* MgGeTi2O6, sheet: DFT-r2SCAN (remark: doubtful: it includes the strain energy of another functional's geometry) mixing enthalpy ΔH_mix with respect to GeTiO3 and MgTiO3 in the same 2D structure -36.38 meV/atom
* VWN2 (space group #25): DFT-PBEsol DOS within ~0.4 eV of E_F 0.450 states/eV per atom
* TiAlO3 (space group R-3): optB88-vdW DOS within ~0.4 eV of E_F 0.339 states/eV per atom, electron spin polarization in an energy window around E_F 81.80 %, maximum local spin moment 0.867 Bohr magnetons
* Hf2ZrTiO8 (space group #47): DFT-PBE cell volume per atom 12.2 Å³ per atom
* CdSnMoO6 (space group #149), (11-20) face, 10.7 Å slab: HSE06@PBE theoretical E_g 3.77 eV
* W2MoS3Se3 (space group #8): DFT-PBE (remark: doubtful: it includes the strain energy of another functional's geometry) heat of formation -0.70 eV per atom
* Pb2SSe (space group #99), (110) face, 15.3 Å slab: DFT-PBEsol ionisation energy 4.38 eV
* Ti4C3N (space group #221), neutral O interstitial defect (O_i), supercell size: 32 atoms, reference: pure elements: MACE-MPA-0 (machine-learned potential) formation energy E_f 1.36 eV
* thortveitite-type Cd2As2O7 (space group #12), (110) face, 16.7 Å slab: DFT-PBE ionisation energy 7.25 eV
* AlTaO4 (space group #65), Si substitutional on Al (SiAl), substitution level 1/4: DFT-r2SCAN a 6.377 angstrom, cell length b 6.495 angstrom, cell length c 2.942 angstrom, average distance from the dopant site to its 6 nearest neighbors 1.809 angstrom, relative change in mean atomic volume -1.716 %
* CdCl2 (space group #166), free-standing 2D crystal, 1 layer thick: rev-vdW-DF2 theoretical E_g 3.79 eV; vs measured: bulk CdCl2 (R-3m): band gap = 6.4 eV (single crystal, near-normal-incidence reflectance)
* CaAgAs (space group #189): DFT-PBE heat of formation -0.78 eV per atom